Simulation summary

compound; symmetry; system; theory; result; measured
Sn2PtMn5; P4/mmm, tetragonal; transition: Néel; PBE; "energy cost of spin disorder 36 meV per spin; fraction of the local moment magnitude retained in the spin-disordered state 97 %; pressure of the spin-disordered paramagnetic state relative to the magnetically ordered state -0.8 GPa"; -
Ba3BAs3; P6_3/m, hexagonal; -; r2SCAN+rVV10; net spin moment 0.00 μB/atom; -
BiYbO4; I4_1/a, tetragonal; -; the free ion's multiplets; effective magnetic moment of the free f ion at 300 K 4.5 μ_B; -
MgMn2SeF4; P-4m2; -; a test of r2SCAN+U's magnetic order (no splitting calculated); average altermagnetic spin splitting (HSE06) 0.000 eV; -
RhZrSi; Pnma, orthorhombic; -; r2SCAN; enthalpy of formation -1.16 eV/atom; -
Eu2PtSbCl; R3m; -; r2SCAN; net spin moment 2.82 μB/atom; -
Tl2SrO2F4; Ccce; -; PBE; enthalpy of formation -2.08 eV/atom; -
TaKSe3; Pna2_1, orthorhombic; -; r2SCAN; mean atomic volume 28.5 Å³/atom; -
MgNaH3; R-3c, rhombohedral; -; r2SCAN; enthalpy of formation -0.30 eV/atom; MgNaH3 (Pnma): formation enthalpy -145 kJ/mol (from hydrogen's equilibrium pressures)
Nb4SiN2S; P-6m2, hexagonal; -; r2SCAN+rVV10; "density 7.06 g/cc; decomposition energy ΔEd (compound minus competing phases) 266 meV/atom; atomization energy per atom 6.50 eV/atom; total DOS at the Fermi energy 0.49 per eV per atom"; -
Tl2Pd9Ca5B2; P-6m2, hexagonal; -; r2SCAN; "density 7.97 g/cc; atomization energy per atom 4.16 eV/atom; total DOS at the Fermi energy 0.341 per eV per atom"; -
Hg7O6Cl2; P-1, triclinic; -; r2SCAN+D4; mean atomic volume 19.1 Å³/atom; -
Mg2Be2TiN4; R-3m; -; r2SCAN; "density 3.67 g/cc; decomposition energy ΔEd (compound minus competing phases) 4 meV/atom; atomization energy per atom 5.24 eV/atom"; -
HgIBr; I41md; -; r2SCAN+D4; enthalpy of formation -0.43 eV/atom; -
Cu2SeO4; I-42d, tetragonal; spin polarisation off; r2SCAN; enthalpy of formation -0.43 eV/atom; -
BeB2O4; Pc, monoclinic; -; HSE06; calculated lowest direct bandgap 10.48 eV; -
LiV2O4; P2/m; -; r2SCAN+U; net spin moment 0.43 μB/atom; -
WSi2; P6_3/mmc, hexagonal; spin polarisation off; r2SCAN; "density 10.25 g/cc; atomization energy per atom 5.23 eV/atom; total DOS at the Fermi energy 0.596 per eV per atom"; WSi2 (tetragonal MoSi2 type, I4/mmm): density 9.88 g/cm³
SnLi2Br6; R-3, rhombohedral; -; HSE06; calculated lowest direct bandgap 2.96 eV; -
VLiO2F2; P2/c, monoclinic; -; r2SCAN+U; enthalpy of formation -2.69 eV/atom; -
AuRbTe; P6_3/mmc, hexagonal; -; r2SCAN; "density 6.71 g/cc; atomization energy per atom 2.92 eV/atom; total DOS at the Fermi energy 0.02 per eV per atom"; -
PtNa2P; P6_3/mmc, hexagonal; -; r2SCAN; bulk modulus B0 45 GPa; -
HgBiO2I; P4mm, tetragonal; -; r2SCAN+rVV10; net spin moment 0.00 μB/atom; -
Al3GaO6; P2, monoclinic; -; PBE; bulk modulus B0 223 GPa; -